PET-OMAD-S (machine-learned potential) predicts that BaSnF6 in #148 ((0001)-plane biaxial strain: -0.75%) has an average volume per atom of 14.4 Å^3/atom. DFT-LDA predicts that Ga3PAsSb in #156 has an average volume per atom of 23.2 Å^3/atom. Measurements on unstrained AlCu (C2/m) find a volume of 14.03 Å³/atom (diffraction). DFT (PBEsol) gives AlCu in #166 (+1.2% uniaxial strain parallel to [0001]) an average volume per atom of 13.4 Å^3/atom. PET-OMat-S (machine-learned potential) gives Ni2AgSn in #225 an average volume per atom of 14.7 Å^3/atom.